compound	symmetry	case	functional	remark	result	measured
TiPtNiZn	I-4m2	(100) surface, 3.8 Å film	WC	doubtful	near-Fermi-level density of states (DOS, window half-width ≈ 0.2 eV) 0.448 states/eV per atom	-
orthorhombic ordered Ga0.6Al0.4P0.8Sb0.2	Imm2, No. 44	-	r2SCAN+rVV10	-	ΔH_f -0.5 eV per atom	-
tetragonal Ti3Pt5	P4/mmm, No. 123	-	MEAM (force field)	-	volume per atom 16 Å^3/atom	Ti3Pt5 (Ibam): volume = 15.21 Å³/atom (diffraction)
cubic ZrBi	P2_13, No. 198	neutral vacancy on the Bi sublattice, simulation box of 32 atoms	r2SCAN+D3(BJ)-ATM+SOC	-	near-Fermi-level density of states (DOS, window half-width ≈ 0.4 eV) 0.585 states/eV per atom	-
rhombohedral BiFeO3	R3c	-	DFT-HSE06	-	calculated maximum gap around the Fermi energy 3.520 eV; calculated gap between the highest occupied and lowest unoccupied levels 3.520 eV; largest single-site spin moment (m_max) 4.065 μ_B	ordered moment = 3.7 μB (perovskite, for Fe, neutron diffraction)
orthorhombic Ni7PdCu4Sn4	Pmmm, No. 47	-	DFT-r2SCAN	-	volume per atom 13 Å^3/atom	-
tetragonal BaY2O2	I4/mmm, No. 139	-	DFT-PBEsol	-	lowest optical phonon frequency at Γ (imaginary shown as negative) 34.17 cm-1	-
CaHfNi2	P4/mmm	Cd substituting for Ca, 25% Cd	HSE12s	-	near-Fermi-level density of states (DOS, window half-width ≈ 0.4 eV) 0.434 states/eV per atom	-
rhombohedral CuAlF6(11-20) surface	R-3, No. 148	slab thickness = 9.7 Å	DFT-HSE06	-	largest single-site spin moment (m_max) 1.293 μ_B	-
trigonal TiV3C2Ge2	P3m1, No. 156	Al substitutional on Ge (6-fold site), 1 of 8 replaced	DFT-r2SCAN	-	near-Fermi-level density of states (DOS, window half-width ≈ 0.4 eV) 0.579 states/eV per atom	-
trigonal ordered PbHgSe0.5S1.5	P3m1, No. 156	-	DFT-HSE06	-	volume per atom 28 Å^3/atom	-
rhombohedral ordered Ba0.5Sr0.5Zn	R3m, No. 160	-	HSEsol	-	near-Fermi-level density of states (DOS, window half-width ≈ 0.4 eV) 0.822 states/eV per atom	-
Au2Sn3	R-3c	-	PET-OMat-S (machine-learned potential)	-	lowest optical phonon frequency at Γ (imaginary shown as negative) 26.62 cm-1	-
MgCr4S8	R-3m	-	PBEsol+DMFT	-	maximum PM-phase persistent d-shell moment 2.892 μ_B; highest instantaneous on-site magnetic moment of the d electrons 3.168 μ_B	-
monoclinic ordered In0.875Ga0.125Te0.25Se0.75	Pm, No. 6	neutral vacancy on the In sublattice (site 2 of 7), simulation box of 32 atoms	HSE06+D3(BJ)	-	calculated maximum gap around the Fermi energy 0.953 eV; calculated gap between the highest occupied and lowest unoccupied levels 0.000 eV	-
rhombohedral IrPd3Al4	R3, No. 146	Pt substitutional on Ir, 1 of 4 replaced	MS-PBEl	doubtful: it includes the strain energy of another functional's geometry	substitution energy -0.8 eV	-